Crystal; Symmetry; Case; Functional; Remark; Result; observed
In3Al2P2Sb3; R3m; -; r2SCAN; -; "lattice constant a 4.345 Å; lattice constant c 53.14 Å; density 4.734 g/cm³; mean distance to the nearest neighbour 2.587 Å; shortest distance from In to its first shell of neighbours 2.563 Å; longest distance from In to its first shell of neighbours 2.838 Å"; -
tetragonal Na3H2At; I4/mmm; +1% equibiaxial strain in (001); r2SCAN; -; strain normal to the (001) plane -0.377 %; -
Sc3Se2S; Immm; -1% uniaxial strain along [001]; r2SCAN; without LO-TO splitting; highest zone-center phonon frequency 365 cm-1; -
rhombohedral CuSiAsTe; R3m; -; HSE06; -; formation energy -0.06 eV/atom; -
tetragonal RbScO2; P4/nmm; -; LDA; -; volume 16.4 Å³/atom; RbScO2 (P63/mmc): volume = 14.63 Å³/atom (diffraction)
Sr3VPO8; R3m; -; HSE06; -; theoretical smallest direct gap 5.705 eV; -
rhombohedral LaCuPdIn; R3m; in the LaPtPdIn lattice; PBEsol; -; "resistivity from phonons at 300 K (in the basal plane) 31.48 μΩ cm; resistivity from phonons at 300 K (along c) 112.1 μΩ cm; electron-phonon coupling constant λ 0.827; electrons' mean free path at 300 K 3.277 nm"; -
LiVF6; C2/m; +2.4% uniaxial strain along [001], other dimensions held; r2SCAN; -; "mean electronic relative permittivity 2.386; long-wavelength refractive index (mean over directions) 1.545"; -